DFT results

crystal, space group, system, theory, result, expt.
Tm7Ta8AuC16, #2, -, r2SCAN, bulk modulus 206 GPa, -
Pr2SeS2, #164, -, r2SCAN+rVV10, density 5.19 g/cm³; energy above competing phases 48 meV/atom, -
Sn3SbSe6, #11, -, r2SCAN+rVV10, bulk modulus 28 GPa, -
zinc titanium nitride, #33, -, r2SCAN, volume 12.0 Å³ per atom, -
cubic zinc selenide, -, -, an optimally tuned hybrid (PBE-based), tuned share of exact exchange at short range 33.7 %; spread of the Wannier function that it's tuned on 3.15 Å², -
SrZrGeO5, C2/c, -, HSE06, volume 14.2 Å³ per atom, -
SnNbS2, P63/mmc, (0001) surface, RPBE, adsorption energy of OH by RPBE 0.29 eV, -
CaZnSe2, #115, -, HSE06, computed least direct gap 2.73 eV, -
tin(II) oxide carbodiimide, #56, -, r2SCAN+rVV10, density 4.93 g/cm³; energy above competing phases 60 meV/atom; cohesive energy 4.93 eV/atom, -
BaMg12, I4/mmm, -, PBEsol, energy of formation -0.04 eV per atom, -
Ta2NiAs, P21/m, (100) surface, the study of adsorption in HSE06 (starting from r2SCAN's structures), adsorption energy of H by HSE06 -0.847 eV, -
Nb4Ru, R-3m, elements: metals, r2SCAN, energy of the cheapest swap of two unlike atoms 0.08 eV, -
Hf2Bi, #12, -, r2SCAN+rVV10, shear modulus 56 GPa; Young's modulus 143 GPa, -
brownmillerite Sr2In2O5, -, -, a fit to the RPA's screening (on r2SCAN's bands), inverse range of the screening 1.35 Å⁻¹, -
Dy2RhAl4Si2, #139, -, r2SCAN, shear modulus 68 GPa; Young's modulus 167 GPa, -
rock-salt magnesium selenide, #225, -, "a hybrid's calculation of manganese's light (HSE06 ΔSCF on r2SCAN+U's structure, scaled to measurement)", energy of Mn²⁺'s emission 1.904 eV, -
Hg2SnSiAs4, I-4, (103) surface, r2SCAN+rVV10, surface energy 0.66 J/m², -
Zn2AlO2N, #9, -, r2SCAN, bulk modulus 166 GPa, -
La2Cu2Al, #71, -, r2SCAN+rVV10, volume 22.1 Å³ per atom, -
ordered ZnGe0.5Si0.5N2 (101) surface, #4, -, r2SCAN, ionization potential 5.10 eV, -
NaNdTiO4, #129, -, r2SCAN, shear modulus 57 GPa; Young's modulus 150 GPa, -
wurtzite GaP, P63mc, -, HSE06, computed least direct gap 2.17 eV, "GaP (P63mc): band gap = 2.19 eV (nanostructure, film, 10 K, photoluminescence excitation)"
digadolinium carbide, #166, -, optB86b-vdW, energy of formation -0.30 eV per atom, -
HfV2O6 (110) surface, #60, on: cation, r2SCAN+U, adsorption energy of H2O on a metal or metalloid ion -1.41 eV; adsorption energy of NH3 on a metal or metalloid ion -1.61 eV; adsorption energy of H2O on a metal or metalloid ion less that of NH3 0.19 eV, -